At the r²SCAN+U level, Tl2NiGeO5 (space group P1) shows a max. atomic moment of 1.68 Bohr magnetons, a volume magnetization μ$_{0M}$ of 0.00 T and an energetic preference for ferromagnetism over the lowest-lying alternative ordering of -4 meV per magnetic atom. According to r²SCANh, copper monoxide (space group Cccm) has a max. atomic moment of 0.65 Bohr magnetons, a volume magnetization μ$_{0M}$ of 0.00 T and an energetic preference for ferromagnetism over the lowest-lying alternative ordering of -49 meV per magnetic atom. In experiments on CuO (C2/c), the ordered moment is 0.6 μB (for Cu, approximate). At the r2SCAN level, Al$_2$MnO$_2$Ru$_3$Zr$_6$ (space group Imm2) shows a max. atomic moment of 3.32 Bohr magnetons, a volume magnetization μ$_{0M}$ of 0.00 T, an unsigned degree of spin polarisation at E$_F$ of 0.00 % and an energetic preference for ferromagnetism over the lowest-lying alternative ordering of -19 meV per magnetic atom. At the r²SCAN+U level, CaNiO$_4$Sc (space group P2$_1$) shows a max. atomic moment of 1.01 Bohr magnetons, a volume magnetization μ$_{0M}$ of 0.00 T and an energetic preference for ferromagnetism over the lowest-lying alternative ordering of -2 meV per magnetic atom. According to r2SCAN, C$_2$CrY (space group P6$_3$/mmc) has a max. atomic moment of 1.58 Bohr magnetons, a volume magnetization μ$_{0M}$ of 0.00 T, an unsigned degree of spin polarisation at E$_F$ of 0.00 % and an energetic preference for ferromagnetism over the lowest-lying alternative ordering of -92 meV per magnetic atom. At the r2SCAN level, FeV (space group I4/mcm) shows a max. atomic moment of 2.30 Bohr magnetons, a volume magnetization μ$_{0M}$ of 0.00 T, an unsigned degree of spin polarisation at E$_F$ of 0.00 % and an energetic preference for ferromagnetism over the lowest-lying alternative ordering of -10 meV per magnetic atom. Experimentally, FeV (Pm-3m) has an ordered moment of 0.91 μB (for Fe, ordered alloy, average Fe moment). Experimentally, FeV (Pm-3m) has a saturation moment per atom of 0.41 μB (saturation magnetisation). According to r2SCAN, YFeCo4 (space group F-43m) has a max. atomic moment of 3.22 Bohr magnetons, a volume magnetization μ$_{0M}$ of 1.30 T, an unsigned degree of spin polarisation at E$_F$ of 77 % and an energetic preference for ferromagnetism over the lowest-lying alternative ordering of 157 meV per magnetic atom. According to r2SCAN, BaFeTe$_3$ (space group P4$_2$/m) has a max. atomic moment of 3.16 Bohr magnetons, a volume magnetization μ$_{0M}$ of 0.00 T, an unsigned degree of spin polarisation at E$_F$ of 0.00 % and an energetic preference for ferromagnetism over the lowest-lying alternative ordering of -194 meV per magnetic atom. According to r2SCAN, Mn$_2$Pd (space group I4/mmm) has a max. atomic moment of 3.97 Bohr magnetons, a volume magnetization μ$_{0M}$ of 0.00 T, an unsigned degree of spin polarisation at E$_F$ of 0.00 % and an energetic preference for ferromagnetism over the lowest-lying alternative ordering of -269.3 meV per magnetic atom. At the r2SCAN level, K4CaTi4Te9 (space group P3m1) shows a max. atomic moment of 1.07 Bohr magnetons, a volume magnetization μ$_{0M}$ of 0.05 T, an unsigned degree of spin polarisation at E$_F$ of 38 % and an energetic preference for ferromagnetism over the lowest-lying alternative ordering of -4 meV per magnetic atom. According to r²SCAN+U, Fe3VO7 (space group R3) has a max. atomic moment of 3.85 Bohr magnetons, a volume magnetization μ$_{0M}$ of 0.00 T and an energetic preference for ferromagnetism over the lowest-lying alternative ordering of -162 meV per magnetic atom. At the r²SCAN+rVV10 level, CoNbTe$_2$ (space group P2$_1$/c) shows a max. atomic moment of 1.24 Bohr magnetons, a volume magnetization μ$_{0M}$ of 0.00 T, an unsigned degree of spin polarisation at E$_F$ of 0.00 % and an energetic preference for ferromagnetism over the lowest-lying alternative ordering of -4 meV per magnetic atom. At the r2SCAN level, CaNi$_3$Se$_4$ (space group P2$_1$/c) shows a max. atomic moment of 0.50 Bohr magnetons, a volume magnetization μ$_{0M}$ of 0.00 T and an unsigned degree of spin polarisation at E$_F$ of 6 %. According to r2SCAN, MnInGaAlO6 (space group P1) has a max. atomic moment of 3.22 Bohr magnetons, a volume magnetization μ$_{0M}$ of 0.00 T and an energetic preference for ferromagnetism over the lowest-lying alternative ordering of -13 meV per magnetic atom. At the r2SCAN level, Y2IrO5 (space group P-4m2) (remark: the magnetic order is undecided) shows a max. atomic moment of 0.50 Bohr magnetons, a volume magnetization μ$_{0M}$ of 0.11 T, an unsigned degree of spin polarisation at E$_F$ of 99 % and an energetic preference for ferromagnetism over the lowest-lying alternative ordering of 0.0 meV per magnetic atom. According to r2SCAN, Ni$_2$Pt$_3$ (space group C2/m) has a max. atomic moment of 0.97 Bohr magnetons, a volume magnetization μ$_{0M}$ of 0.51 T, an unsigned degree of spin polarisation at E$_F$ of 64 % and an energetic preference for ferromagnetism over the lowest-lying alternative ordering of 54 meV per magnetic atom. According to r²SCAN+rVV10, Br$_7$MoTc (space group P$\bar{1}$) (remark: the magnetic order is undecided) has a max. atomic moment of 2.00 Bohr magnetons and a volume magnetization μ$_{0M}$ of 0.03 T. According to r²SCAN+U, Ge$_3$MoO$_6$ (space group P$\bar{1}$) has a max. atomic moment of 1.65 Bohr magnetons and a volume magnetization μ$_{0M}$ of 0.00 T. At the r²SCAN+rVV10 level, HfFe3Ag2As4 (space group P21/m) shows a max. atomic moment of 2.89 Bohr magnetons, a volume magnetization μ$_{0M}$ of 0.21 T, an unsigned degree of spin polarisation at E$_F$ of 8 % and an energetic preference for ferromagnetism over the lowest-lying alternative ordering of -18 meV per magnetic atom. According to r²SCAN+U, MnFe2O4 (space group R-3) has a max. atomic moment of 4.01 Bohr magnetons, a volume magnetization μ$_{0M}$ of 0.00 T and an energetic preference for ferromagnetism over the lowest-lying alternative ordering of -274 meV per magnetic atom. Experiment gives MnFe2O4 (Fd-3m) a saturation magnetisation of 0.515 T (298 K). Experiment gives MnFe2O4 (spinel, Fd-3m) an ordered moment of 4.6 μB (for Mn, 4.2 K, tetrahedral A-site average, about 81% Mn, rest Fe, neutron diffraction). At the r²SCAN+rVV10 level, Mn3Se2S (space group Cc) shows a max. atomic moment of 4.14 Bohr magnetons, a volume magnetization μ$_{0M}$ of 0.00 T and an energetic preference for ferromagnetism over the lowest-lying alternative ordering of -166 meV per magnetic atom. According to r2SCAN, dimanganese silicate (space group I$\bar{4}$2d) has a max. atomic moment of 4.01 Bohr magnetons, a volume magnetization μ$_{0M}$ of 0.00 T and an energetic preference for ferromagnetism over the lowest-lying alternative ordering of -81 meV per magnetic atom. In the lab, Mn2SiO4 (tephroite, Pnma) shows an ordered moment of 4.33 μB (single crystal, for Mn, 20 K, M2 site, antiferromagnetic component, in applied magnetic field, polarized neutron diffraction). At the r2SCAN level, Mn5Ge3 (space group Pbam) shows a max. atomic moment of 3.72 Bohr magnetons, a volume magnetization μ$_{0M}$ of 0.00 T, an unsigned degree of spin polarisation at E$_F$ of 0.00 % and an energetic preference for ferromagnetism over the lowest-lying alternative ordering of -6.8 meV per magnetic atom. Experiment gives Mn5Ge3 (P63/mcm) an ordered moment of 3.32 μB (for Mn, roughly, the larger of two Mn sites, at 5 K, by neutron diffraction, on a powder) and a saturation magnetisation of 1.343 T (bulk material). According to r2SCAN, CaCuMgSe$_4$V (space group P1) (remark: the magnetic order is undecided) has a max. atomic moment of 2.04 Bohr magnetons, a volume magnetization μ$_{0M}$ of 0.05 T, an unsigned degree of spin polarisation at E$_F$ of 23 % and an energetic preference for ferromagnetism over the lowest-lying alternative ordering of -14 meV per magnetic atom. At the r²SCAN+U level, AsCa$_3$F$_5$Mn (space group P6$_3$mc) shows a max. atomic moment of 3.93 Bohr magnetons, a volume magnetization μ$_{0M}$ of 0.00 T and an energetic preference for ferromagnetism over the lowest-lying alternative ordering of -134 meV per magnetic atom. According to r2SCAN, SbTiV (space group Pnma) has a max. atomic moment of 1.48 Bohr magnetons, a volume magnetization μ$_{0M}$ of 0.00 T, an unsigned degree of spin polarisation at E$_F$ of 0.00 % and an energetic preference for ferromagnetism over the lowest-lying alternative ordering of -55 meV per magnetic atom. At the r2SCAN level, Sc3ZrN (space group P4/nmm) (remark: the magnetic order is undecided) shows a max. atomic moment of 0.09 Bohr magnetons, a volume magnetization μ$_{0M}$ of 0.05 T, an unsigned degree of spin polarisation at E$_F$ of 9 % and an energetic preference for ferromagnetism over the lowest-lying alternative ordering of 1 meV per magnetic atom. According to r2SCAN, Ta3Mn3C (space group I41md) has a max. atomic moment of 3.19 Bohr magnetons, a volume magnetization μ$_{0M}$ of 0.27 T, an unsigned degree of spin polarisation at E$_F$ of 8 % and an energetic preference for ferromagnetism over the lowest-lying alternative ordering of -77 meV per magnetic atom. At the r2SCAN level, iron diselenide (space group P$\bar{4}$2$_1$m) shows a max. atomic moment of 3.20 Bohr magnetons, a volume magnetization μ$_{0M}$ of 0.00 T and an energetic preference for ferromagnetism over the lowest-lying alternative ordering of -167 meV per magnetic atom. At the HSE06 level, ferrous molybdate (space group I4$_1$md) shows a max. atomic moment of 4.01 Bohr magnetons, a volume magnetization μ$_{0M}$ of 0.00 T and an energetic preference for ferromagnetism over the lowest-lying alternative ordering of -20 meV per magnetic atom. According to r2SCAN, B$_2$CoMn (space group Amm2) has a max. atomic moment of 2.56 Bohr magnetons, a volume magnetization μ$_{0M}$ of 1.24 T, an unsigned degree of spin polarisation at E$_F$ of 26 % and an energetic preference for ferromagnetism over the lowest-lying alternative ordering of 42.7 meV per magnetic atom. When Co0.5Mn0.5B (alloy, Pnma) is measured, the saturation moment per atom is 0.4245 μB (VSM). According to r2SCAN, PSr$_4$Ta (space group F$\bar{4}$3m) has a max. atomic moment of 0.52 Bohr magnetons, a volume magnetization μ$_{0M}$ of 0.03 T, an unsigned degree of spin polarisation at E$_F$ of 11 % and an energetic preference for ferromagnetism over the lowest-lying alternative ordering of 17 meV per magnetic atom.